At the DFT (r2SCAN) level, BaCu3O4 in Cmmm (remark: doubtful) shows a computed band gap of 0.43 eV. At the HSE06+D3(BJ) level, CuF3 in C2/m (+4.5% shear strain between [010] and [001]) shows a computed band gap of 3.23 eV. At the optB88-vdW level, LaRuGe3 in I4mm (constrained to the LaFeGe3 lattice) shows a computed band gap of 0.00 eV. At the hybrid DFT (HSE06) level, PtN2 in Pa-3 (under uniaxial strain of +1.5% in the [001] direction, other dimensions fixed) shows a computed band gap of 2.48 eV. According to hybrid DFT (HSE06), cubic CaTiO3 in Pm-3m has a computed band gap of 3.42 eV. In the lab, CaTiO3 (Pnma) shows a band gap of 3.4 eV (single crystal). At the hybrid DFT (HSE06) level, Dy2CuGa in P4/mmm (-2.25% [001] uniaxial strain) (remark: not the ground state) shows a computed band gap of 0.00 eV. At the r2SCAN+D3(BJ) level, Hf2Sn3Te10 in P-3m1 ((0001) plane strained biaxially by -2%) shows a computed band gap of 0.00 eV. According to r2SCAN+rVV10, BaLaFeSnO6 in Pc (constrained to the SrLaFeSnO6 lattice) has a computed band gap of 1.42 eV. According to DFT-PBEsol, FeCoB2 in Amm2 (+3% biaxial strain in the (100) plane) has a computed band gap of 0.00 eV. According to DFT (r2SCAN), ordered Hf0.75Zr0.25O2 in Pmmm has a computed band gap of 3.97 eV. At the hybrid DFT (HSE06) level, iodide of Millon's base (Hg2NI) shows a computed band gap of 1.55 eV. At the hybrid DFT (HSE06) level, NbCrW4CN5 in Pm shows a computed band gap of 0.00 eV. At the DFT (r2SCAN) level, Ru5RhPt2 in P3m1 (+2.25% uniaxial strain along [11-20]) shows a computed band gap of 0.00 eV. At the HSE06+D3(BJ) level, 1T-Gd2CCl2 shows a computed band gap of 1.08 eV. As measured, it has a band gap of 0.39 eV (layered trigonal MXene-type, powder, UV-vis-NIR diffuse reflectance). According to LAK, Bi5As4Te in Immm (pressurized to 3 GPa) has a computed band gap of 0.00 eV. According to hybrid DFT (HSE06), Nb5Se4 in I4/m (+3% (110) biaxial strain, out-of-plane dimension fixed) has a computed band gap of 0.00 eV. In experiments on unstrained Nb5Se4 (I4/m), the band gap is 0 eV (a metal, no gap). At the DFT-PBEsol level, AgCuZn4 in C2/m shows a computed band gap of 0.00 eV. At the hybrid DFT (HSE06) level, Fe5Al in C2/m (FM spin arrangement) shows a computed band gap of 0.00 eV. According to LDA+U, A-type Pu2O3 (remark: doubtful) has a computed band gap of 0.00 eV. According to DFT-PBEsol, LiY2RuO6 in C2/m (remark: doubtful: the gap is so narrow that the bands may be crossed or inverted) has a computed band gap of 0.07 eV. According to GW (G₀W₀@HSE06), PNS2Cl6 in Immm has a computed band gap of 4.51 eV. According to DFT (r2SCAN), Ga5B3N7As in P3m1 has a computed band gap of 0.00 eV. According to LAK, MoTlCl6 in Fm-3m has a computed band gap of 0.00 eV. According to PBE0, Sr2CoZnO2Se2 in P3m1 has a computed band gap of 3.32 eV. At the TPSSh level, Cd5HgSe4Te2 in P3m1 shows a computed band gap of 0.51 eV. At the B1WC level, Si2C3 in C2/m shows a computed band gap of 1.95 eV. At the DFT (r2SCAN) level, Ag2MnCl4 in I-4 shows a computed band gap of 2.31 eV. At the DFT (LDA) level, VSn2S5Se in P3m1 shows a computed band gap of 0.00 eV. According to DD-r2SCANH, BaSrSc4O8 in P-31m (on the lattice of BaSrAl4O8) has a computed band gap of 7.19 eV. At the mBJ level, ordered HfGe0.5Si0.5O4 in P-4m2 shows a computed band gap of 4.29 eV. At the DFT (r2SCAN) level, LaAuSbBi in Pmm2 (under uniaxial strain of -3% in the [001] direction, other dimensions fixed) shows a computed band gap of 0.00 eV. At the vdW-DF2 level, K2Cd2STeSe in Cm ((001) plane strained biaxially by +1.5%) shows a computed band gap of 1.25 eV.